Computed values

At the DFT (PBEsol) level, Ta2NbAsP2 (space group Amm2) shows a volume of 16 Å³/atom. According to HISS, Fe3Si (triiron silicide) (space group Fm-3m, No. 225) (-0.8% uniaxial deformation along [001]) (remark: doubtful; without LO-TO splitting) has a top optical phonon of 318 cm-1. According to HSE03, ZrCuPdAl (space group F-43m, No. 216) (constrained to the ZrIrPdAl lattice) has a density of states within about 0.2 eV of the Fermi level of 0.311 states/eV per atom and a mean Fermi velocity of 5.267 10⁵ m/s. At the HSE06 hybrid DFT level, full-Heusler Co2MnGa (+1.6% uniaxial deformation along [110]) (remark: doubtful) shows an energy relative to the unstrained cell of 1.794 meV/atom and a uniaxial stress, positive in tension of 2.880 GPa. At the HISS level, ordered LiTe0.5S1.5 (space group Cc, No. 9) shows a calculated smallest direct gap of 2.473 eV. Experiment gives LiTe0.5S1.5 (P21/c) a band gap of 1.95 eV (powder, diffuse reflectance). According to r2SCAN meta-GGA, Au3Cu (space group Pm-3m) (+1% biaxial strain in the (110) plane) has a lowest optical phonon at the zone centre (negative if imaginary) of 74.28 cm⁻¹. According to DD-r2SCANH, alpha-WSnO4 (+1.5% (001) biaxial strain, out-of-plane dimension fixed) has a calculated band gap of 3.0 eV. In the lab, unstrained WSnO4 (α (orthorhombic), Pnna) shows a band gap of 1.7 eV (indirect, approximate). At the r2SCAN+D3(BJ) level, Y3Ge2 (space group R-3m, No. 166) shows an energy of formation of -0.6 eV/atom. According to HSE06 hybrid DFT, CsLiTeO4 (space group F-43m, No. 216) has a calculated smallest direct gap of 4.856 eV. At the DFT-LDA level, Ti6InGa (space group P-6m2) shows a density of states within about 0.2 eV of the Fermi level of 0.967 states/eV per atom. According to HSE12, Al4NPAs2 (space group Pm, No. 6) has a calculated band gap of 0.7 eV. According to AM05, Ti4PtAg (space group P4/mmm, No. 123) (remark: doubtful: it includes the strain energy of another functional's geometry) has an energy of formation of -0.4 eV/atom.